Computed values

| Crystal | Space group | Case | measured | Method | Remark | Result |
|---|---|---|---|---|---|---|
| Ni8SiGe3 | P-6m2 | - | - | PBEsol | - | density of states within about 0.4 eV of the Fermi energy 0.566 states/eV per atom |
| SbBN2 | P3m1 | - | - | SevenNet-l3i5 (machine-learned potential) | - | C11 175.8 GPa; C12 175.6 GPa; C13 -5.54 GPa; C33 299.6 GPa; C44 -14.00 GPa |
| GaIn3Se2S2 | P3m1 | (0001)-plane biaxial strain: -1.5% | - | PBE+D3(BJ) | - | unit cell dimension a 3.827 angstrom; cell parameter along the c axis 16.46 angstrom; theoretical density 5.063 g/cm³; mean nearest-neighbour distance 2.539 angstrom; d_min(Se–first shell) 2.495 angstrom; distance from selenium to the furthest atom in its first coordination sphere 2.616 angstrom |
| InSc2N3 | P-3m1 | - | - | HSE06 | - | calculated Eg 2.16 eV |
| ordered InSe0.5S0.5 | P21/m | - | - | MACE-MPA-0+D3(BJ) (machine-learned potential) | - | V/N 24.9 Å3/atom |
| zincblende AlSb | - | using the GaSb cell parameters | unstrained AlSb (F-43m): shear modulus = 32.5 GPa (isotropic average), Young's modulus = 83 GPa (polycrystal, 298 K); unstrained AlSb (cubic ZnS structure, F-43m): C11 = 89.4 GPa, C12 = 44.3 GPa; unstrained AlSb (sphalerite, F-43m): C44 = 41.55 GPa (300 K, ultrasonic wave propagation) | PBE+D3(BJ) | - | G_VRH 29.53 GPa; E_VRH 75.45 GPa; C11 83.34 GPa; C12 43.12 GPa; C44 38.20 GPa |
| rock-salt SnAs | Fm-3m | at 2 GPa | - | PBE+D3(BJ) | - | density of states within about 0.2 eV of the Fermi energy 0.304 states/eV per atom; mean magnitude of the group velocity on the Fermi surface 15.28 10⁵ m/s |
| ZnSe | P4/nmm | (001)-plane biaxial strain: +3% | unstrained ZnSe (F-43m): volume = 22.55 Å³/atom (diffraction) | r2SCAN+D3(BJ) | - | V/N 22.3 Å3/atom |
| La2Si2O7 | Fd-3m | uniaxial strain ∥ [001]: -1.6% | - | r2SCAN+rVV10 | - | lowest zone-center optical phonon frequency (negative if imaginary) 40.66 cm^-1 |
| Ni2Ti2GeSi3 | Pm | uniaxial strain ∥ [100]: +1% | - | MACE-MPA-0 (machine-learned potential) | - | energy difference ΔE with respect to the unstrained lattice 0.532 meV atom⁻¹; stress along the uniaxial loading direction (positive for tension) 1.226 GPa |
| AlGa2LuS6 | R3 | (0001)-plane biaxial strain: +3% | - | PBEsol | - | electron band mass 0.19 m_e |
| ordered CsCl0.5I0.5 | R-3m | - | - | r2SCAN | - | V/N 50.3 Å3/atom |
| LiInO | P4/mmm | (001)-plane biaxial strain: -1.5% | - | r2SCAN | - | density of states within about 0.2 eV of the Fermi energy 0.117 states/eV per atom; energy difference ΔE with respect to the unstrained lattice 3.559 meV atom⁻¹; ⟨σ∥⟩ (tension positive) -2.844 GPa |
| fcc Pt | - | external pressure of 6 GPa | Pt (fcc, Fm-3m) at ambient pressure: melting point = 2046 K | r2SCAN | - | density of states within about 0.2 eV of the Fermi energy 1.697 states/eV per atom; mean magnitude of the group velocity on the Fermi surface 4.490 10⁵ m/s; Tm 1825 K |
| CoTiSr2O6 | P4/mmm | uniaxial strain ∥ [001]: +4.5% | - | LDA | - | calculated Eg 0.00 eV |
| AlGa3N2P2 | P3m1 | (11-20)-plane biaxial strain: +1% | - | PBE | - | density of states within about 0.2 eV of the Fermi energy 0.090 states/eV per atom |
| Ca4RbAsO3 | P-6m2 | uniaxial strain ∥ [0001]: -0.8% | - | r2SCAN | - | calculated Eg^dir 2.038 eV |
| Ta4Nb3C7 | R3m | -2% biaxial strain in the (0001) plane | - | PET-OMat-S (machine-learned potential) | - | energy difference ΔE with respect to the unstrained lattice 14.97 meV atom⁻¹; ⟨σ∥⟩ (tension positive) -11.08 GPa |
| Cu3AgCo4 | I4/mmm | uniaxial strain ∥ [001]: +2.4% | - | SevenNet-l3i5 (machine-learned potential) | - | V/N 12.4 Å3/atom |
| SnTiSe4 | Pmc21 | - | - | rVV10 | - | density of states within about 0.4 eV of the Fermi energy 0.395 states/eV per atom; configurational energy relative to the ordered P3m1 structure containing 0% unlike pairs 12.64 meV atom⁻¹ |
| β-H2NiO2 | - | external pressure of 2 GPa | H2NiO2 (P-3m1): optical gap = 3.7 eV (approximate, p-type, discharged electrode material, optical absorption) | r2SCAN+rVV10 | - | calculated Eg 2.53 eV |
| ScIn5N6 | R3 | - | - | SevenNet-l3i5 (machine-learned potential) | - | formation energy per atom -0.22 eV per atom |
| CuPt | P3m1 | (0001)-plane biaxial strain: +2.25% | - | r2SCAN | - | lattice strain perpendicular to the (0001) planes -1.985 % |
| KSc2CuO4 | C2/m | - | - | GLLB-SC | - | calculated Eg^dir 5.198 eV |
| GaSbSe2Te | - | atomically thin sheet, biaxial in-plane strain ε = +3% | - | LDA | doubtful | valence band maximum below the vacuum level 5.59 eV |
| TiHfCr2N4 | P2/m | - | - | PBEsol | doubtful: it includes the strain energy of another functional's geometry | formation energy per atom -1.37 eV per atom |
| Mn2Ti | P63/mmc | (0001)-plane biaxial strain: +2% | - | PBEsol | - | density of states within about 0.4 eV of the Fermi energy 1.339 states/eV per atom; ⟨σ∥⟩ (tension positive) 6.893 GPa |
| ordered Sn0.2Si0.8C | P3m1 | (0001)-plane biaxial strain: -3.6% | - | PET-OMat-S (machine-learned potential) | - | lowest zone-center optical phonon frequency (negative if imaginary) 112.3 cm^-1 |
| CsCl-type MgLa | - | (110)-plane biaxial strain: +0.5% | - | PET-OMAD-S (machine-learned potential) | - | energy difference ΔE with respect to the unstrained lattice 0.263 meV atom⁻¹; ⟨σ∥⟩ (tension positive) 0.307 GPa |
| LiAgCO3 | P1 | P1 order with 67% unlike pairs | - | PBEsol | - | configurational energy relative to the ordered P21 structure containing 67% unlike pairs 6.136 meV atom⁻¹ |
| antiperovskite InSc3C | - | - | - | PET-OMat-S (machine-learned potential) | - | K0 95 GPa |
| La2NAs | P3m1 | - | - | PBEsol | - | V/N 28.3 Å3/atom |